{"formula": "PbTe₃", "sg": "No. 123", "xc": "SevenNet-0 (machine-learned potential)", "volume [Å³/atom]": 34.1}
{"formula": "PtCoZnGa", "sg": "No. 216", "xc": "DFT-PBEsol", "remark": "not the ground state", "volume [Å³/atom]": 12.9}
{"formula": "Ca2SeTe", "sg": "P4/mmm", "xc": "DFT-PBEsol", "volume [Å³/atom]": 28.3}
{"formula": "antiperovskite Mn₄N", "xc": "r2SCAN+rVV10", "volume [Å³/atom]": 12.6, "expt.": "volume = 11.57 Å³/atom (diffraction)"}